Simulation summary

At the LDA level, hafnium monochloride (space group #166) shows a N(EF) of 0.242 states/eV per atom and a mean magnitude of the group velocity on the Fermi surface of 2.618 10⁵ m/s. When unstrained WSe2 (2H, P63/mmc) is measured, the smallest direct gap is 1.71 eV (77 K, A exciton transition energy, exciton binding not added). According to PBE0, 2H-tungsten diselenide (space group #194) (ε_biax = -0.75% in the (0001) plane) has a theoretical minimum direct band gap of 2.966 eV. According to r2SCAN, InGaSeTe (space group Ima2) (-1.2% biaxial strain in the (001) plane) has a theoretical minimum direct band gap of 0.672 eV. At the PBE level, H₂HgSiO₄ (space group #26) (remark: doubtful: it includes the strain energy of another functional's geometry) shows a formation energy of -1.24 eV/atom. According to PBE, CSi₉ (space group #8) (-3.6% strain along [001], no Poisson relaxation) has a strain energy Es of 16.83 meV per atom and a stress along the uniaxial loading direction (positive for tension) of -8.386 GPa. At the PBE0 level, In₂Al₂AsPSb₂ (space group #25) (uniaxial strain ∥ [100]: -4.5%) (remark: doubtful: the run may have ended in a false, metastable or unconverged electronic or spin state) shows a theoretical band gap of 0.51 eV. At the PBE level, cubic calcium hafnate (pressure: 4 GPa) shows a conduction-band effective mass of 0.51 m_e. According to r2SCAN, vanadium nitride (space group #194) has an average DOS within approximately ±0.2 eV of the Fermi level of 0.506 states/eV per atom and a mean magnitude of the group velocity on the Fermi surface of 2.626 10⁵ m/s. At the r2SCAN level, RuCoNiGe₆ (space group #156) shows an average DOS within approximately ±0.2 eV of the Fermi level of 0.399 states/eV per atom. According to PBEsol, SnGe₄Te₅ (space group #8) (uniaxial strain ∥ [100]: -1.2%) has a unit cell dimension a of 7.350 Å, a unit cell dimension b of 4.212 Å, a calculated density of 6.461 g/cc and a shortest Te–neighbor distance in the first coordination shell of 2.834 Å. At the rVV10 level, CdHg₄ZnS₆ (space group #8) (remark: doubtful: it includes the strain energy of another functional's geometry) shows a formation energy of -0.34 eV/atom. At the B3LYP level, ZrSn₃O₈ (space group #3) shows a theoretical band gap of 4.07 eV. According to PBE, TaNbC2 (space group P-6m2) (+2% uniaxial strain along [11-20]) has an average DOS within approximately ±0.2 eV of the Fermi level of 0.443 states/eV per atom, a mean magnitude of the group velocity on the Fermi surface of 5.957 10⁵ m/s and a stress along the uniaxial loading direction (positive for tension) of 1.229 GPa. At the PET-MAD-S 1.6 (machine-learned potential) level, Li₄GeCS₆ (space group #8) shows a cell volume per atom of 20.0 Å^3/atom. According to PBEsol, Fe9PtPdNi (space group Amm2) (-4.5% biaxial strain in the (100) plane) has a theoretical band gap of 0.00 eV. According to PBE+D3(BJ), hafnium trisulfide (space group #11) (ε_biax = +4.5% in the (001) plane) (remark: doubtful) has an ε(0) of 11.4. At the MACE-MPA-0 (machine-learned potential) level, a nanosheet of GeSc₂Te₄ (remark: without LO-TO splitting) shows a highest-frequency Γ mode without LO–TO splitting of 225 1/cm. Measurements on unstrained CaTiO3 (orthorhombic perovskite, Pnma) find a smallest direct gap of 3.5 eV (Gamma-Gamma, approximate). At the HSEsol level, calcium titanate (space group #221) (using the PbTiO₃ cell parameters) shows a theoretical minimum direct band gap of 3.723 eV. At the r2SCAN level, ScAl3C3 (space group P63/mmc) (+0.75% biaxial strain in the (0001) plane) shows a lowest optical phonon frequency at Γ (imaginary shown as negative) of 34.75 1/cm. At the PBE+D3(BJ) level, Sb (space group Pm-3m) (started as R-3m) (remark: doubtful) shows an average DOS within approximately ±0.4 eV of the Fermi level of 0.478 states/eV per atom. According to LDA, La2ScAlO6 (space group P4/mmm) has a direction-averaged hole mass mh (harmonic mean) of 0.732 m_e, a Voigt–Reuss–Hill shear modulus of 111.9 GPa, a Young's modulus E in the Hill approximation of 283.1 GPa, an elastic modulus C11 of 387.2 GPa and an elastic modulus C12 of 103.8 GPa. At the PBEsol level, Pt₂Pd (space group #164) shows an average DOS within approximately ±0.2 eV of the Fermi level of 1.798 states/eV per atom and a mean magnitude of the group velocity on the Fermi surface of 3.596 10⁵ m/s. According to PBEsol, GeSi₂ (space group #156) (uniaxial strain ∥ [0001]: -1%) has a unit cell dimension a of 3.899 Å, a unit cell dimension c of 9.432 Å, a calculated density of 3.445 g/cc, an average nearest-neighbor distance ⟨dNN⟩ of 2.365 Å, a shortest Ge–neighbor distance in the first coordination shell of 2.381 Å and a longest Ge–neighbour distance in the first coordination sphere of 2.389 Å. According to r2SCAN, Hf6CN3 (space group Pm) (+1.5% biaxial strain in the (100) plane) has an average DOS within approximately ±0.2 eV of the Fermi level of 0.374 states/eV per atom and a mean in-plane stress σ∥ (positive = tensile) of 7.089 GPa. When ScN (Fm-3m) is measured, the bulk modulus is 221 GPa (powder, synchrotron XRD in a diamond anvil cell to 53.9 GPa). According to PET-OMat-S (machine-learned potential), scandium nitride (space group #225) (using the TiN cell parameters) has a compression modulus of 388 GPa. According to r2SCAN, a nanosheet of WSeTe has a unit cell dimension a of 3.433 Å, a unit cell dimension b of 5.924 Å, an average nearest-neighbor distance ⟨dNN⟩ of 2.596 Å, a vertical distance between the top and bottom atoms of 3.750 Å, a shortest W–neighbor distance in the first coordination shell of 2.532 Å and a longest W–neighbour distance in the first coordination sphere of 2.725 Å. At the PBEsol level, HfRhGe (space group #189) (pressure: 6 GPa) shows a cell volume per atom of 15.5 Å^3/atom. According to HSE06, a nanosheet of VZrSe₄ (biaxially strained in plane by +1.2%) (remark: doubtful: this k-mesh is coarse for a metal) has an E_vac − EF of 6.25 eV. At the PBEsol level, Pt₃Cu₂Hg₃ (space group #99) (ε_biax = -0.5% in the (001) plane) shows a cell volume per atom of 16.2 Å^3/atom. At the B3LYP level, GaAlN2 (space group P3m1) shows a theoretical band gap of 4.26 eV. According to r2SCAN, SrGaAl₂As (space group #156) has an average DOS within approximately ±0.2 eV of the Fermi level of 0.192 states/eV per atom. At the PBE+D3(BJ) level, vanadium disulfide (space group #164) (using the SnS₂ cell parameters) shows an average nearest-neighbor distance ⟨dNN⟩ of 2.457 Å and an average of the 6 shortest interatomic distances from the V site of 2.457 Å.